{"compound": "lanthanum rhodium oxide (LaRhO3)", "space_group": "Pnma", "system": "geometry optimized with r2SCAN", "method": "G0W0 from r²SCAN, plus r²SCAN's shift by spin-orbit coupling", "computed smallest valence-to-conduction band separation at the same k-point [eV]": 1.61, "expt.": "band gap 1.6 eV"}
{"compound": "C15 ScAl2", "method": "PET-MAD (a learned potential that was trained on r²SCAN), at its own relaxed structure and not DFT's", "volume per atom [Å³/atom]": 17.8}
{"compound": "Fe2MnGa", "space_group": "Fm-3m", "method": "PET-OMat (a learned potential that was trained on PBE), at its own relaxed structure and not DFT's", "remark": "in space group I4/mmm", "formation energy from the elements [eV per atom]": -0.03}
{"compound": "gamma-titanium monoaluminide", "method": "AM05", "shear modulus of a randomly oriented polycrystal [GPa]": 72.7, "isotropic Young's modulus [GPa]": 182, "orientation-averaged Poisson's ratio": 0.251, "second-order elastic constant C11 [GPa]": 213, "second-order elastic constant C12 [GPa]": 60.9, "second-order elastic constant C13 [GPa]": 93.4, "expt.": "TiAl (L1_0 (gamma), P4/mmm): Young's modulus 176.9 GPa (polycrystal, 298 K, single-phase, composition off-stoichiometric, as extruded, tensile test); TiAl (γ, P4/mmm): shear modulus 70.1 GPa, Poisson's ratio 0.238"}
{"compound": "indium monophosphide (InP)", "method": "vdW-DF2", "bulk elastic modulus [GPa]": 47, "expt.": "bulk modulus 73 GPa"}
{"compound": "dithallium tritelluride (Tl2Te3)", "space_group": "Cc", "system": "r2SCAN+rVV10 optimized structure", "method": "CAM-B3LYP", "computed energy gap [eV]": 2.84, "expt.": "Tl2Te3 (C2/c): band gap 0.7 eV"}
{"compound": "Gd4GaSbS9", "space_group": "Aea2", "system": "geometry optimized with r2SCAN", "method": "r²SCAN0", "computed smallest valence-to-conduction band separation at the same k-point [eV]": 4.09, "expt.": "band gap 2.41 eV (orthorhombic)"}
{"compound": "cubanite (CuFe2S3)", "space_group": "Pnma", "method": "DFT-r2SCAN", "cohesive energy (Ec) [eV per atom]": 4.24}
{"compound": "zincblende copper monoiodide", "method": "DFT-HSE06", "bulk elastic modulus [GPa]": 37, "expt.": "bulk modulus 36.6 GPa (powder, high-pressure neutron diffraction)"}
{"compound": "cyanospinel potassium mercuricyanide", "method": "revPBE", "bulk elastic modulus [GPa]": 12}
{"compound": "rocksalt manganous oxide", "system": "geometry optimized at the r²SCAN+U level", "method": "G0W0 from r²SCAN+U", "computed smallest valence-to-conduction band separation at the same k-point [eV]": 3.65}
{"compound": "chalcopyrite cadmium silicon diarsenide", "space_group": "I-42d", "method": "DFT-PBEsol", "a-axis length [Å]": 5.876, "c [Å]": 10.959, "expt.": "a = 5.884, c = 10.882 Å (chalcopyrite, 298 K)"}
{"compound": "YAg2", "space_group": "I4/mmm", "method": "rVV10", "a-axis length [Å]": 3.762, "c [Å]": 9.309, "expt.": "a = 3.701, c = 9.201 Å (MoSi2 type)"}
{"compound": "Ba3Zr2S7", "space_group": "P42/mnm", "method": "DFT-PBEsol", "volume per atom [Å³/atom]": 26.0, "expt.": "volume 26.32 Å³/atom (153 K, diffraction)"}
{"compound": "pyrochlore LHO", "space_group": "Fd-3m", "method": "DFT-PBE", "computed smallest valence-to-conduction band separation at the same k-point [eV]": 4.27}
{"compound": "iron dibromide (FeBr2)", "space_group": "P-3m1", "method": "r²SCANh", "computed energy gap [eV]": 2.46}